| Formula | Symmetry | System | Theory | Remark | Result | observed |
|---|---|---|---|---|---|---|
| monoclinic Ta₂Nb₇ | C2/m, #12 | 2 GPa | r²SCAN+SOC | - | mean atomic volume 17.8 Å³ per atom | - |
| monoclinic ordered Ga₀.₂₅Al₀.₇₅N | C2/m, #12 | - | hybrid DFT (HSE06) | - | calculated minimum direct band gap 4.907 eV | Ga0.25Al0.75N (alloy, P63mc): band gap 5.2 eV (film, doped, 295 K, photoluminescence) |
| CoTeMoO6 | P21212 | - | DFT (r2SCAN) | not the ground state | maximum site-projected spin moment 2.647 μ_B | ordered moment 3.59 μB (for Co, 2 K, powder neutron diffraction) |
| Te | P3121 | - | MS-B86bl | doubtful: the gap is so narrow that the bands may be crossed or inverted | calculated E_g 0.14 eV | band gap 0.33 eV (298 K) |
| monoclinic PtPd₂Cu₆ | C2/m, #12 | - | DFT (r2SCAN) | - | mean atomic volume 12.8 Å³ per atom | - |
| monoclinic TiPt₂S₅Se | Cm, #8 | uniaxially strained by -0.75% along [100] | r²SCAN+D3(BJ) | - | a 12.69 angstrom; lattice parameter b 3.522 angstrom; c lattice constant 7.999 angstrom; volumetric mass density 6.484 g/cm³; mean distance to the closest neighbouring atom 2.380 angstrom; shortest Ti nearest-neighbour distance 2.334 angstrom | - |
| monoclinic BiO₂ | C2/c, #15 | +1% biaxial strain parallel to (001) | hybrid DFT (HSE06) | - | calculated minimum direct band gap 2.239 eV | unstrained BiO2 (C2/c): optical gap 2.0 eV (at an unstated temperature) |
| tetragonal Si₅C₃ | P4̄m2, #115 | 6 GPa | vdW-DF-C09 | doubtful | density of states N(E) averaged over approximately E_F ± 0.2 eV 0.240 states/eV per atom | - |
| tetragonal U₂Ni₂In | P4/mbm, #127 | +2.4% biaxial strain parallel to (001) | DFT (LDA) | - | magnetic moment per atom 0.42 μB per atom | - |
| K2MnS2 | Ibam | +1.5% uniaxial strain along [100] | PBEsol+U | - | magnetic moment per atom 1.00 μB per atom | - |
| Pb7Bi3O2 | I4/mmm | - | vdW-DF-C09 | - | formation energy -0.35 eV per atom | - |
| ThSi2-type YSi₂ | I4₁/amd, #141 | +0.5% biaxial strain parallel to (110) | DFT (PBEsol) | - | density of states N(E) averaged over approximately E_F ± 0.2 eV 0.405 states/eV per atom; E_strain 0.544 meV per atom; mean in-plane stress σ_∥ (positive = tensile) 0.929 GPa | - |
| orthorhombic Ti₃VO₈ | C222, #21 | -0.75% biaxial strain parallel to (100) | DFT (r2SCAN) | - | perpendicular strain ε_⊥ along the (100) normal 0.393 % | - |
| rhombohedral Ag₂CuAl₄ | R3m, #160 | -3% biaxial strain parallel to (0001) | DFT (LDA) | - | density of states N(E) averaged over approximately E_F ± 0.2 eV 0.291 states/eV per atom; mean in-plane stress σ_∥ (positive = tensile) -5.617 GPa | - |
| rhombohedral Bi₂SbGaS₆ | R3m, #160 | 3 GPa | rVV10 | - | mean atomic volume 23.0 Å³ per atom | - |
| LuCoAl4 | Cmcm | - | PET-OMat-S (machine-learned potential) | - | wavenumber of the lowest-lying optical phonon at the Brillouin zone centre (negative if imaginary) 81.02 cm-1 | - |